Calculated properties

| Crystal | Space group | Functional | Result | measured |
|---|---|---|---|---|
| Mg₃SbN | Pm3̄m, cubic | HSE06 | calculated smallest direct band-gap energy Eg,dir 1.56 eV | Mg3SbN (Pm-3m): smallest direct gap 1.3 eV (film, 295 K, optical absorption onset) |
| 2H-WTe₂ | P6₃/mmc, hexagonal | r²SCAN | enthalpy of formation -0.09 eV per atom | WTe2 (Pmn21): formation enthalpy -38 kJ/mol (single crystal, 298.15 K, fluorine combustion calorimetry) |
| Sc₂Rh₃Bi₂ | I4/mmm, tetragonal | r²SCAN | K0 64 GPa | - |
| ZnBeSi₂N₄ | I4̄, tetragonal | HSE06 | atomic volume 9.3 Å³ per atom | - |